Calculated properties

(100)-oriented tetragonal Mg6RhAg surface (space group I4/mmm), 6.8 Å film; rev-vdW-DF2 (remark: doubtful); density of states within about 0.2 eV of the Fermi level: 0.310 states/eV per atom
CsCl-type YAl; r²SCAN-L; formation energy: -0.4 eV per atom
orthorhombic Ta3B4 (space group Immm), scandium dopant on a tantalum site (ScTa) (7-fold site), 1 in 15; MGGAC; density of states within about 0.4 eV of the Fermi level: 0.233 states/eV per atom
hexagonal LiBaP (space group P6_3/mmc), neutral missing phosphorus atom (VP), 24-atom cell, from the pure elements; GGA-PBEsol; formation energy: 3.7 eV
WN2 (space group P6422); PET-MAD-S 1.6+D3(BJ) (machine-learned potential); volume: 21 Å³ per atom [expt.: WN2 (R-3m): volume = 13.18 Å³/atom (diffraction)]
Be2HgZnS4 (space group Cm), (010) surface, 9.2 Å film; r²SCAN; surface energy: 0.3 J/m²
(110)-oriented vacancy-ordered double perovskite Rb2PdBr6 surface, 3.6 Å film; HSE; surface energy: 0.1 J/m²
(100)-oriented tetragonal Ti2VGe2 surface (space group P4/mbm), 13.1 Å film; GGA-PBEsol; surface energy: 2.5 J/m²
L12 VIr3, sodium dopant on a vanadium site (Na(V)), 1 in 8; r²SCAN; substitution energy: 3.2 eV
trigonal VSnS2Se2 (space group P-3m1), gallium dopant on a vanadium site (Ga(V)), 1 in 4; r²SCAN+rVV10; lattice constant a: 3.584 Å; lattice constant c: 12.05 Å; mean distance from the doped site to its 6 nearest neighbours: 2.583 Å; change in volume per atom: 1.671 %
orthorhombic Ga4N3As (space group Pmn2_1), neutral missing nitrogen atom (VN) (site 2 of 3), 32-atom cell, from the pure elements; r²SCAN; formation energy: 3.2 eV
Sn2PtS3Se3 (space group P3m1), Ga substituting for Sn (site 1 of 2), 12.5% Ga; DD-RSH-CAM (remark: doubtful); computed widest gap near the Fermi level: 0.450 eV; net spin moment of the cell: 0.500 μB; largest spin moment on one atom: 0.116 μB
Pb6S5Te (space group P2/m), Se substituting for Te, 1 in 4; r²SCAN; substitution energy: -0.6 eV
(001)-oriented orthorhombic Mg5Au6Ga surface (space group Immm), 20.8 Å film; MVS; density of states within about 0.2 eV of the Fermi level: 0.243 states/eV per atom
monoclinic IrRhPt4Al8 (space group P2/m); GGA-PBEsol; volume: 15 Å³ per atom
tetragonal Nb14WFe (space group P4/mmm), neutral missing niobium atom (VNb) (site 1 of 5), 32-atom cell; HSE; density of states within about 0.4 eV of the Fermi level: 0.912 states/eV per atom